DFT results

With r2SCAN, we obtain for PbSi₄C₂Ge₃ [Imm2] (remark: without LO-TO splitting) a highest optical phonon frequency at Γ of 852 cm^-1.
With AM05, we obtain for ScAgSi [P6̄m2] a volume of 17 Å3/atom.
Calculations on SrCa3Ge4 [Cm] with HSE12s yield a density of states within about 0.2 eV of the Fermi energy of 0.336 states/eV per atom.
Calculations on CaCoSn [P4/nmm] with MACE-MPA-0 (machine-learned potential) yield a volume of 22 Å3/atom.
Calculations on Ca₂LaAl₉ [R3̄m] with PET-OMat-S (machine-learned potential) (remark: without LO-TO splitting) yield a highest optical phonon frequency at Γ of 361 cm^-1.
In the lab, unstrained SnNb2O6 (C2/c) shows a band gap of 2.4 eV. With HSE06, we obtain for foordite (SnNb₂O₆) ((001)-plane biaxial strain: -4.5%, cell clamped out of plane) a calculated VBM–CBM gap of 2.2 eV.
Calculations on Cs₂TlInBr₄ [P2/m] with r2SCAN+SOC yield a volume of 42 Å3/atom.
With r2SCAN, we obtain for FrLiCuPo₂ [I4̄m2] (remark: without LO-TO splitting) a highest optical phonon frequency at Γ of 326 cm^-1.
With LDA, we obtain for RbKBaSrBr₆ [R3] (remark: doubtful: it relaxed to a cell whose proportions differ from the given one's by over 8%) a volume of 36 Å3/atom.
Calculations on HfCuSi₂ [P4/nmm] with HSE06 yield a volume of 15 Å3/atom.
Calculations on TiTaAlC [P6₃mc] with PET-OMAD-S (machine-learned potential) yield a volume of 14 Å3/atom.
With vdW-DF2, we obtain for PbSnS2 [Pmc21] a ΔEf of -0.7 eV per atom.